First-principles data

[DFT-PBEsol] tetragonal NbRb2F4 (space group I4/mmm): computed electronic band gap = 0.0 eV
[HSE12] tetragonal V3Ti3C5N (space group P4/mmm): computed electronic band gap = 0.0 eV
[hybrid DFT (HSE06)] orthorhombic Co3MnBa2Sb4 (space group C222): computed electronic band gap = 0.0 eV
[PBEsol+DMFT] Sr2CoZnO2Se2 (space group P3m1) (remark: not the ground state): computed electronic band gap = 2.3 eV
[hybrid DFT (HSE06)] cubic AgAl5Se8 (space group F-43m): computed electronic band gap = 1.4 eV
[DFT-PBEsol] monoclinic ZnSn2PbS4 (space group Cm), (100) biaxial strain, ε∥ = +3%, ε⊥ = 0: computed electronic band gap = 1.0 eV
[HSEsol] hexagonal RhScSi (space group P-62m): computed electronic band gap = 0.0 eV
[hybrid DFT (HSE06)] NbO (space group Pm-3m), -0.5% uniaxial strain along [111]: computed electronic band gap = 0.0 eV; vs observed: unstrained NbO (NaCl type, Pm-3m): band gap 0 eV (a metal, no gap)
[GW (G0W0 from r2SCAN)] monoclinic NbBiBa2O6 (space group C2/m), -0.8% uniaxial deformation along [001]: computed electronic band gap = 3.0 eV; vs observed: NbBiBa2O6 (double perovskite, R-3): band gap 2.8 eV (film, 300 K, UV-vis-NIR absorption)
[hybrid DFT (HSE06)] tetragonal barium trisulfide (BaS3) (space group P-421m), at the lattice parameters of BaSe3: computed electronic band gap = 2.4 eV; vs observed: BaS3 (P-421m): band gap 2.51 eV (nanostructure, diffuse reflectance)
[BEEF-vdW] orthorhombic Si2CSn (space group Fmm2): computed electronic band gap = 0.0 eV
[GW (G0W0 from HSE06)] tetragonal Al2Se5 (space group I4/m): computed electronic band gap = 2.8 eV
[vdW-DF-cx] monoclinic PdPtSe4 (space group C2/m), +1.5% biaxial strain parallel to (100): computed electronic band gap = 0.0 eV
[DFT (LDA)] BaPdGe3 (space group I4mm), at 0.5 GPa: computed electronic band gap = 0.0 eV
[HSE12s+SOC] monoclinic Mg2Ba4Sb3As (space group Cm): computed electronic band gap = 1.0 eV
[DSH] tetragonal Cu2SrO2 (space group I41/amd): computed electronic band gap = 4.0 eV; vs observed: optical gap 3.3 eV (tetragonal, direct, approximate)
[HISS+SOC] Ga3BP4 (space group Pmm2): computed electronic band gap = 1.9 eV
[DFT (LDA)] orthorhombic MoNb4Ta (space group Cmmm), +2% uniaxial deformation along [100]: computed electronic band gap = 0.0 eV
[hybrid DFT (HSE06)] orthorhombic Ag2W2NbTa3 (space group Pmm2): computed electronic band gap = 0.0 eV
[CAM-B3LYP] rhombohedral Zn4Hg2S5Se (space group R3m), +2% biaxial strain parallel to (0001): computed electronic band gap = 4.1 eV
[PBEsol+DMFT] orthorhombic copper germanate, [010] axis strained by -1.5%, remaining dimensions unchanged (remark: not the ground state): computed electronic band gap = 3.5 eV; vs observed: unstrained CuGeO3 (Pmma): optical gap 3.5 eV (roughly, at an unstated temperature, from the absorption edge)
[HISS] SrY2F8 (space group C2/m), -1.5% uniaxial strain along [001]: computed electronic band gap = 10.6 eV
[sX-LDA] tetragonal GeSi2 (space group I41/amd), +2% uniaxial deformation along [100]: computed electronic band gap = 0.6 eV
[r2SCAN+SOC] trigonal Sn2Ta2S7Se (space group P3m1), -0.75% uniaxial deformation along [11-20]: computed electronic band gap = 0.0 eV